Within PBEsol, cubic potassium antimonide [Fm-3m] is found to have a cell volume per atom of 36 A^3/atom. In experiments on it, the volume is 38.29 Å³/atom (diffraction).